Computed values

| Crystal | Space group | Case | experimental value | Theory | Remark | Result |
|---|---|---|---|---|---|---|
| Lu2CaO4 | Fd-3m, cubic | - | Lu2CaO4 (Pnma): volume 13.29 Å³/atom (diffraction) | DFT (r2SCAN) | - | V/N 15.1 Å³ per atom |
| SnNb | I4/mmm, tetragonal | +1.6% uniaxial strain along [001] | - | SevenNet-0 (machine-learned potential) | - | V/N 23.6 Å³ per atom |
| rhombohedral bismuth | - | - | - | WC | - | electronic DOS in a window of about ±0.2 eV centered on the Fermi energy 0.123 states/eV per atom |
| Pt3Mn4 | R3 | - | - | DFT (r2SCAN) | not the ground state | electronic DOS in a window of about ±0.2 eV centered on the Fermi energy 0.585 states/eV per atom; spin polarization near the Fermi level -41.75 %; largest atomic spin magnetic moment 4.082 Bohr magnetons |
| AgNi2S4 | Fd-3m, cubic | - | - | SevenNet-0 (machine-learned potential) | - | E_form -0.21 eV atom⁻¹ |
| InRuMg2 | P6_3/mmc, hexagonal | - | - | PET-OMAD-S (machine-learned potential) | - | frequency of the lowest Γ-point optical mode (negative values denote imaginary frequencies) 59.78 cm⁻¹ |
| CaPd5AlGa | Cmcm | - | - | DFT (PBEsol) | - | E_form -0.73 eV atom⁻¹ |
| Hg2YbP2 | P-3m1, trigonal | - | - | DFT (r2SCAN) | without LO-TO splitting | highest-frequency Γ mode without LO–TO splitting 224 cm⁻¹ |
| Zr3Te2Se | R32, rhombohedral | - | - | DFT (r2SCAN) | - | V/N 22.8 Å³ per atom |
| Sr2Lu2O5 | P4/mmm | - | - | HSE06+BSE | - | refractive index at λ = 589 nm from the Bethe–Salpeter equation 2.050 |
| Hf2VSeS5 | Cm, monoclinic | at 1 GPa | - | rVV10+SOC | - | electronic DOS in a window of about ±0.2 eV centered on the Fermi energy 0.471 states/eV per atom; largest atomic spin magnetic moment 1.140 Bohr magnetons; largest absolute orbital contribution to an atom's magnetic moment 0.023 Bohr magnetons |
| CN2OSe2 | P212121 | at 2 GPa | - | r2SCAN+D3(BJ) | - | maximum first-shell C–neighbour separation r_max 1.165 Å; relative change in volume ΔV/V_0 -10.94 % |